Simulation summary

We ran DFT (PBEsol) on Ta12CoRh3 [Fm-3] and found that its E_form is -0.3 eV atom⁻¹.
When Ag1 Ti4 [R-3m, no. 166] (with the lattice vectors of AgAl4) is calculated with DFT (PBEsol), the DOS within ~0.2 eV of E_F is 1.271 states/eV per atom.
When 1T-SiTe2 [P-3m1, no. 164] (ε_[11-20] = -3%, uniaxial) is calculated with r2SCAN+D3(BJ), the DOS within ~0.2 eV of E_F is 0.373 states/eV per atom, the average Fermi velocity is 5.551 10⁵ m/s, the energy difference ΔE with respect to the unstrained lattice is 4.461 meV atom⁻¹ and the applied uniaxial stress (σ > 0 for tension) is -2.005 GPa.
When LiZn2AlSe4 [I-4] is calculated with HSE12+SOC, the bulk modulus is 53 GPa.
We ran PBEsol+DMFT on Te1 Ti1 [I41md, no. 109] and found that its highest long-lived on-site d-electron moment in the paramagnetic (PM) phase is 0.152 μB, its instantaneous d-shell moment (maximum over sites) is 1.710 μB and its ratio of the quasiparticle effective mass to the band mass is 1.251.
We ran r2SCAN+D3(BJ) on V2Zr2Se7Te [Pm] (on the lattice of Hf2Zr2Se7Te) and found that its DOS within ~0.4 eV of E_F is 0.487 states/eV per atom, its spin polarization near E_F is 65.96 % and its maximum site-projected spin moment is 1.577 μB.
We ran HSE06 hybrid DFT on BaTiAs2O8 [P-3] and found that its theoretical direct gap E_g,dir is 4.853 eV.
When Ag1 Hf4 In3 [I4/mmm, no. 139] is calculated with PET-OMat-S (machine-learned potential), the average volume per atom is 21 Å³/atom.
When sigma-Ta2Al [P42/mnm] (+1% uniaxial strain along [100]) is calculated with EAM (force field), the average volume per atom is 18 Å³/atom.
We ran r2SCAN meta-GGA on Al2 As6 Ga1 In3 [C222, no. 21] and found that its directionally averaged hole effective mass (harmonic mean) is 0.138 m_0.
We ran r2SCAN0 on C10H12N2O8Se2 [P-1] and found that its theoretical electronic band gap is 6.2 eV.
We ran HSE06 hybrid DFT on Cu2 Hf1 Te3 [C2/m, no. 12] (ε_[100] = -1.2%, uniaxial) and found that its longest Te–X distance (X = first-shell neighbor) is 3.077 Å and its average Poisson strain is 0.235 %.
When Ge1 Sn4 Te5 [I4, no. 79] (+3% equibiaxial strain in (001)) is calculated with DFT (PBEsol), the theoretical electronic band gap is 0.3 eV.
We ran r2SCAN meta-GGA on Cd1 Mg1 Rh8 Sn2 Zn4 [I4/mmm, no. 139] (with the lattice vectors of MgCdRh8Zn4Ge2) and found that its average nearest-neighbor distance is 2.610 Å and its average of the 8 shortest interatomic distances from the Sn site is 2.616 Å.
We ran r2SCAN meta-GGA on Ca1 Ga6 Ni1 [P4/mmm, no. 123] and found that its bulk modulus is 79 GPa.
When C4H8N10O8 [P-1] (at 1 GPa) is calculated with HSE06+D3(BJ) (remark: doubtful: the cell isn't fully relaxed), the theoretical electronic band gap is 3.8 eV.
When Al1 As2 In5 P4 [P3m1, no. 156] is calculated with MS0, the conduction-band effective mass is 0.07 m_0.
We ran DFT (PBEsol) on Cd1 Ga1 Mg1 Ti1 [Pmmm, no. 47] and found that its crystallographic density D_x is 6.062 g/cc, its average nearest-neighbor distance is 2.836 Å, its lattice parameter a is 3.939 Å, its unit cell dimension b is 4.080 Å, its unit-cell parameter c is 4.334 Å and its average of the 12 shortest interatomic distances from the Cd site is 2.913 Å.
We ran SevenNet-l3i5 (machine-learned potential) on As4 Cd2 Ge1 Sn1 [I-42m, no. 121] and found that its average volume per atom is 28 Å³/atom.
When SeO2 [P42/mbc] (-2.4% uniaxial strain along [100]) is calculated with HSE06+D3(BJ), the theoretical electronic band gap is 5.0 eV.
When Ca1 In2 Se4 [P-42m, no. 111] is calculated with HSE06 hybrid DFT, the E_form is -1.0 eV atom⁻¹.
We ran r2SCAN meta-GGA on MgO [Pm-3m] and found that its average volume per atom is 9 Å³/atom. When MgO (Fm-3m) is measured, the volume is 9.34 Å³/atom (296 K, diffraction).
We ran HSE06+D3(BJ) on C5H4N2Se2 [P21/m, no. 11] (+1% equibiaxial strain in (010)) and found that its average volume per atom is 12 Å³/atom.
When C4H6 [C2/m, no. 12] (-2.25% equibiaxial strain in (001)) is calculated with rVV10, the theoretical direct gap E_g,dir is 4.695 eV.
We ran r2SCAN meta-GGA on Cd3HgZn4Se8 [R3m] (at 4.5 GPa) and found that its lattice parameter a is 4.061 Å, its unit-cell parameter c is 81.03 Å, its crystallographic density D_x is 6.160 g/cc, its average nearest-neighbor distance is 2.461 Å, its distance from cadmium to the closest atom in its first coordination shell is 2.567 Å and its longest Cd–X distance (X = first-shell neighbor) is 2.586 Å.
When Cu1 V3 [Pm-3m, no. 221] is calculated with PET-OMAD-S (machine-learned potential), the VRH shear modulus G is 21.74 GPa, the Young's modulus (Voigt–Reuss–Hill average) is 62.72 GPa, the c11 is 184.0 GPa, the c12 is 182.1 GPa, the c44 is 67.83 GPa and the isotropic Poisson ratio (VRH) is 0.443.
When Au1 In1 Sb1 [F-43m, no. 216] is calculated with MS2, the DOS within ~0.2 eV of E_F is 0.545 states/eV per atom and the average Fermi velocity is 8.086 10⁵ m/s.
When Pd1 Pt2 Ta1 [Pmmn, no. 59] is calculated with r2SCAN+rVV10, the DOS within ~0.2 eV of E_F is 0.405 states/eV per atom.
We ran DFT (PBEsol) on Al2 Ge1 Mn1 [Cmcm, no. 63] (ferromagnetic (100) planes stacked antiferromagnetically) and found that its crystallographic density D_x is 5.214 g/cc and its average nearest-neighbor distance is 2.482 Å.
When Fe4 Mn1 Pd4 Pt3 [Pmmm, no. 47] is calculated with optB86b-vdW (remark: not the ground state), the theoretical electronic band gap is 0.0 eV.
When F6 Mg1 V1 [C2/m, no. 12] is calculated with HSE06 hybrid DFT, the average volume per atom is 14 Å³/atom.
We ran r2SCAN+D3(BJ) on Mo4 Se10 Ta1 [P1, no. 1] (at a pressure of 3 GPa) and found that its lattice parameter a is 5.743 Å, its unit cell dimension b is 6.424 Å, its unit-cell parameter c is 8.772 Å, its crystallographic density D_x is 7.707 g/cc, its average nearest-neighbor distance is 2.516 Å and its distance from tantalum to the closest atom in its first coordination shell is 2.542 Å.